{"formula": "orthorhombic ZnRhMg", "sg": "Amm2", "case": "biaxially strained by +3% in the (100) plane", "xc": "DFT (PBEsol)", "average volume per atom [Å³/atom]": 15.0}
{"formula": "zinc-blende CdS", "sg": "F-43m", "case": "+1% uniaxial strain along [001]", "xc": "vdW-DF-cx", "average volume per atom [Å³/atom]": 25.0, "measured": "unstrained CdS (F-43m): volume = 24.81 Å³/atom (diffraction)"}